First-principles data

[r2SCAN+rVV10] Ba4 O1 S3 (space group C2/m), keeping the Ra4S3O lattice: computed band gap = 2.28 eV
[B1WC] Cs2 Mo1 O2 S2 (space group C2/c): computed band gap = 3.32 eV
[DFT (r2SCAN)] Cd2 Cs1 K1 Po2 S1 (space group Cm), biaxially strained by +2.4% in the (001) plane: computed band gap = 1.41 eV
[hybrid DFT (HSE06)] ordered ZrSiTe0.5Se0.5 (space group P4mm), biaxially strained by -1% in the (110) plane: computed band gap = 0.00 eV
[optB86b-vdW] SrMg2Al2 (space group I4/mmm), on the lattice of SrMg2In2: computed band gap = 0.00 eV
[DFT (r2SCAN)] zincblende ZnO, biaxially strained by +1.6% in the (110) plane: computed band gap = 1.04 eV; vs observed: unstrained ZnO (zinc blende, F-43m): band gap = 3.27 eV
[hybrid DFT (HSE06)] Br1 F2 Na3 (space group P-3m1): computed band gap = 3.89 eV
[DFT-PBEsol] SbAlF6 (space group R-3): computed band gap = 4.63 eV
[hybrid DFT (HSE06)] C2 Cr1 Mo1 Ta1 V1 (space group P4mm), uniaxial strain ε = +2% along [110]: computed band gap = 0.00 eV
[hybrid DFT (HSE06)] N2 Nb3 (space group R-3c): computed band gap = 0.00 eV
[DFT-PBEsol] Br1 Cl4 I1 Rb2 S1 (space group I4), keeping the K2SCl4IBr lattice: computed band gap = 1.35 eV
[hybrid DFT (HSE06)] Pt2 Si2 Zn1 (space group C2/m), keeping the MgPt2Si2 lattice: computed band gap = 0.00 eV
[r2SCAN+SOC] La1 Si1 Sn2 Zn1 (space group I4mm): computed band gap = 0.00 eV
[hybrid DFT (HSE06)] CsCl-type RhIn (space group Pm-3m), +1.6% biaxial strain in the (110) plane: computed band gap = 0.00 eV
[DFT (r2SCAN)] CdSiPAs (space group I212121), on the lattice of MgSiPAs: computed band gap = 1.34 eV
[hybrid DFT (HSE06)] ordered GeS0.5Te0.5 (space group Cm), biaxially strained by +1% in the (100) plane: computed band gap = 1.02 eV
[hybrid DFT (HSE06)] ordered Cd0.2Zn0.8S0.2Se0.8 (space group Imm2): computed band gap = 2.32 eV
[hybrid DFT (HSE06)] Ge1 N2 Zn1 (space group I-42d): computed band gap = 3.02 eV; vs observed: Ge1 N2 Zn1 (Pna21): band gap = 3.4 eV (vapor-liquid-solid grown, photoluminescence)
[hybrid DFT (HSE06)] C1 Cl1 O2 Pb1 (space group C2/m), biaxially strained by +2% in the (010) plane: computed band gap = 4.31 eV
[hybrid DFT (HSE06)] ordered AgAlS0.5Te0.5Se (space group C2), biaxially strained by +1% in the (001) plane: computed band gap = 2.28 eV
[HSEsol] C2 Ga2 Nb1 Zr3 (space group P3m1), keeping the Zr3NbAl2C2 lattice: computed band gap = 0.00 eV
[r2SCAN+SOC] Al2 Ba1 Si1 Sn1 (space group P3m1): computed band gap = 0.00 eV
[DD-RSH-CAM] Mg1 O3 Zn2 (space group I4/mmm), biaxially strained by +1.5% in the (001) plane: computed band gap = 4.59 eV; vs observed: Mg1 O3 Zn2 (alloy, P63mc): band gap = 3.99 eV (film, optical transmission)
[WC] Hf1 Sc1 Sn1 Zn1 (space group P4mm): computed band gap = 0.00 eV
[rVV10] Ga2 O3 (space group R-3): computed band gap = 2.72 eV; vs observed: Ga2 O3 (monoclinic, C2/m): band gap = 4.9 eV
[HSE03] Al5 Ta1 (space group Amm2): computed band gap = 0.00 eV
[hybrid DFT (HSE06)] B3 P1 Sb2 (space group Cmc21): computed band gap = 1.53 eV
[hybrid DFT (HSE06)] Nb1 Ta2 W5 (space group P-4m2): computed band gap = 0.00 eV
[hybrid DFT (HSE06)] Mg3HgS4 (space group P-43m), +1% biaxial strain in the (110) plane: computed band gap = 2.89 eV
[HSE12] As1 Y1 Zr1 (space group I4/mmm): computed band gap = 0.00 eV
[HSE03] BaGeP (space group P-6m2): computed band gap = 0.00 eV
[hybrid DFT (HSE06)] H6 Os1 Th1 (space group R-3m), biaxially strained by +2% in the (10-10) plane: computed band gap = 3.12 eV